Crystal & Symmetry & System & Theory & Remark & Result & experiment \\
\hline
B2 TiRu & - & at p = 6 GPa & DFT (PBE) & - & volume per atom 14 A^3/atom & TiRu (Pm-3m) at ambient pressure: volume = 14.47 Å³/atom (diffraction) \\
BiFeO₃ & R3c, rhombohedral & - & WC & not the ground state & magnetic moment per atom 0.7 μ_B/atom & BiFeO3 (perovskite): saturation moment per atom = 0.01 μB (in a saturating field, 5 K, weak ferromagnetism of canted antiferromagnet, epitaxial film, SQUID magnetometry) \\